{"compound": "rutile SnO2", "space_group": "P42/mnm", "system": "+2.4% shear strain between [001] and [100]", "method": "GW (G0W0 from PBE)", "calculated E_gap [eV]": 2.3, "observed": "unstrained SnO2 (P42/mnm): band gap = 3.5 eV (approximate)"}
{"compound": "Sb2SeTe2", "system": "freestanding sheet, biaxial strain ε∥ = +1%", "method": "PBE", "calculated E_gap [eV]": 0.5}
{"compound": "SnMn3P", "space_group": "R-3m, #166", "method": "LDA", "calculated E_gap [eV]": 0.0}
{"compound": "Sn3CaBa2O9", "space_group": "P4/mmm, #123", "method": "PBE", "calculated E_gap [eV]": 0.6}
{"compound": "InGaAl2Sb4", "space_group": "Cm", "system": "-0.5% uniaxial strain along [001]", "method": "HSE06@PBE", "calculated E_gap [eV]": 1.1}
{"compound": "AlIn2ScO6", "space_group": "R3, #146", "system": "(0001)-plane biaxial strain: +2.4%", "method": "r²SCAN", "calculated E_gap [eV]": 3.2}
{"compound": "InV2C", "space_group": "P63/mmc, #194", "method": "r²SCAN", "calculated E_gap [eV]": 0.0}
{"compound": "Al6WZr", "space_group": "C2/m, #12", "method": "r²SCAN", "calculated E_gap [eV]": 0.0}
{"compound": "HgCd4S5", "space_group": "I-4m2, #119", "system": "strained +3% in shear between [100] and [001]", "method": "r²SCAN", "calculated E_gap [eV]": 0.9}
{"compound": "8H-ZnS", "method": "HSE06@PBE", "calculated E_gap [eV]": 3.4, "observed": "band gap = 3.83 eV (8H)"}
{"compound": "Ga4Br7", "space_group": "R-3m, #166", "system": "+1.5% (0001) biaxial strain, out-of-plane dimension fixed", "method": "HSE06@PBE", "calculated E_gap [eV]": 2.8}
{"compound": "CoFe3B4", "space_group": "Imm2, #44", "system": "under uniaxial strain of +1% in the [100] direction", "method": "AM05", "calculated E_gap [eV]": 0.0}
{"compound": "Ru2LaP2", "space_group": "I4/mmm, #139", "system": "(110)-plane biaxial strain: +2.4%", "method": "PBE", "calculated E_gap [eV]": 0.0, "observed": "unstrained Ru2LaP2 (I4/mmm): band gap = 0 eV (a metal, no gap)"}
{"compound": "Sn6S5Se", "space_group": "Amm2, #38", "system": "(001)-plane biaxial strain: -1%", "method": "rev-vdW-DF2", "calculated E_gap [eV]": 0.0}
{"compound": "TiZrMg2O6", "space_group": "P4/mmm, #123", "method": "AM05", "calculated E_gap [eV]": 1.2}
{"compound": "Au4NCl", "space_group": "I-4m2, #119", "system": "at 16 GPa", "method": "r²SCAN", "calculated E_gap [eV]": 0.0}